{"compound": "orthorhombic GaAl5As5P", "space_group": "#25", "method": "PET-OMat-S (machine-learned potential)", "volume per atom [Å³ per atom]": 23.1}
{"compound": "rhombohedral RhCo", "space_group": "#166", "system": "(10-10) surface, 3.8 Å film", "method": "r²SCAN", "remark": "doubtful: it includes the strain energy of another functional's geometry", "E_surf [J/m2]": 2.37}
{"compound": "BC8 carbon", "method": "non-SCC DFTB+LJ (tight binding)", "volume per atom [Å³ per atom]": 5.9, "measured": "C (Fd-3m): volume = 5.67 Å³/atom (293 K, diffraction)"}
{"compound": "trigonal GeSSe", "space_group": "#156", "system": "free-standing 2D crystal, 1 layer", "method": "PBEsol+D3(BJ)", "remark": "doubtful: it includes the strain energy of another functional's geometry", "E_form [eV per atom]": -0.15}
{"compound": "hexagonal LaH3O3", "space_group": "#176", "method": "MACE-MPA-0 (machine-learned potential)", "E_form [eV per atom]": -2.11, "measured": "formation enthalpy = -1416 kJ/mol (powder, 298.15 K, solution calorimetry)"}
{"compound": "trigonal Ga3NAs2", "space_group": "#156", "method": "GGA-PBE", "volume per atom [Å³ per atom]": 20.1}
{"compound": "B1 lead monotelluride", "system": "neutral lead-on-tellurium antisite defect, 32-atom cell, Te-rich", "method": "GGA-PBEsol", "remark": "doubtful", "energy of formation [eV]": 2.86}
{"compound": "monoclinic In2AlPAs2", "space_group": "#8", "method": "DFT-LDA", "incompressibility [GPa]": 70}
{"compound": "Al2Cu", "system": "(100) film, about 9 Å thick, with Co for the outermost Al", "method": "GGA-PBE", "⟨dNN⟩ [Å]": 2.317, "thickness between the outermost atoms [Å]": 6.197, "shortest interatomic distance between a substituted site and the remainder of the film [Å]": 2.264}
{"compound": "CaHCl", "space_group": "P63/mmc", "system": "(11-20) surface, 5.8 Å film", "method": "HSE06@PBE", "calculated electronic band gap [eV]": 4.19}
{"compound": "monoclinic PdNi3Si4", "space_group": "#6", "system": "iron-on-nickel substitution (site 3 of 3), 1 in 12", "method": "GGA-PBEsol", "DOS within ~0.4 eV of EF [states/eV per atom]": 0.295}
{"compound": "orthorhombic bismuth triselenide", "system": "(100) surface, 11.7 Å film", "method": "GGA-PBE", "EA [eV]": 4.37}